Calculated properties

trigonal Mg2Zn4S3Se3 in P3m1, #156 / PET-MAD-S 1.6 (machine-learned potential) / volume 22.2 Å³/atom
trigonal SrSiCO in P3m1, #156 / DFT-PBEsol / volume 17.2 Å³/atom
tetragonal InS in I4/mcm, #140 / PET-OMAD-S (machine-learned potential) / volume 24.0 Å³/atom; vs observed: InS (Pnnm): volume = 23.29 Å³/atom (diffraction)
hexagonal LaY in P-6m2, #187, under 4 GPa pressure / DFT (LDA) / volume 28.6 Å³/atom